Zn2Cu4Ru (#166)
functional: r²SCAN
shear modulus μ: 42 GPa
Young modulus: 117 GPa

MnNdGe3 (#8)
functional: r²SCAN
E_f: -0.38 eV/atom

sodium manganese(III) oxide (#59)
functional: HSE06
average volume per atom: 10.8 Å^3/atom
experiment: volume = 10.84 Å³/atom (diffraction)

LiSrC2N (P1)
functional: r²SCAN
crystallographic density Dx: 3.03 g cm⁻³
energy above the convex hull of competing phases: 3 meV per atom
cohesive energy (E_coh): 5.14 eV/atom

Rh2BaLi2 (#139)
functional: r²SCAN
E_f: 0.06 eV/atom

BaSb2N4 (#4)
functional: HSE06
computed electronic band gap: 2.74 eV

UNF (#129)
functional: r²SCAN
crystallographic density Dx: 10.20 g cm⁻³
energy above the convex hull of competing phases: -63 meV per atom
cohesive energy (E_coh): 6.48 eV/atom
experiment: UNF (tetragonal): density = 10.01 g/cm³ (powder, X-ray density)

Cu3ScP2 (#164)
functional: r²SCAN
E_f: -0.56 eV/atom

OsBaK2O6 (#148)
functional: r²SCAN
computed electronic band gap: 1.44 eV

CuMnCl4 (P21/c), double counting: fixed, kelvin: 600
functional: PBEsol+DMFT at 600 K with a fixed double counting
magnetic-ion share of the DMFT DOS at the gap edge where that share is smaller (0 if gapless or if a wide band sets the gap): 17 %

InCd4Gd (#216)
functional: r²SCAN
E_f: -0.11 eV/atom

LuBaTlF6 (#174)
functional: HSE06
computed minimum direct energy gap: 4.64 eV

Co2O4H (P2/m)
functional: r²SCAN
net magnetization: 0.14 Bohr magnetons per atom

Cu2BaSi2 (#139)
functional: r²SCAN
average volume per atom: 18.9 Å^3/atom

MnPbF4 (#36)
functional: PBE
crystallographic density Dx: 5.96 g cm⁻³
energy above the convex hull of competing phases: 16 meV per atom
cohesive energy (E_coh): 4.25 eV/atom

antimony mononitride (#62)
functional: r2SCAN+rVV10
E_f: 0.31 eV/atom

Pb5Hg7Pt2Rh4 (#8)
functional: r2SCAN+rVV10
net magnetization: 0.00 Bohr magnetons per atom

CuGaO(PO4) (C2/c)
functional: r2SCANh
computed electronic band gap: 3.18 eV

RaZrS3 (Pm-3m)
functional: r²SCAN
ε∞ (r2SCAN): 8.48

MnMoCl6 (C2)
functional: r²SCAN
E_f: -1.30 eV/atom

zinc metaphosphate (#9)
functional: r2SCAN+rVV10
crystallographic density Dx: 3.22 g cm⁻³
energy above the convex hull of competing phases: 31 meV per atom
cohesive energy (E_coh): 5.11 eV/atom
experiment: ZnP2O6 (amorphous): density = 2.88 g/cm³ (melt-quenched glass)

SnIn2Ni (#63)
functional: r²SCAN
net magnetization: 0.00 Bohr magnetons per atom

FeSrH8 (#137)
functional: PBE
computed minimum direct energy gap: 2.31 eV

NaLa2RuO6 (P21/c)
functional: r2SCAN+rVV10
average volume per atom: 13.2 Å^3/atom
experiment: volume = 13.24 Å³/atom (diffraction)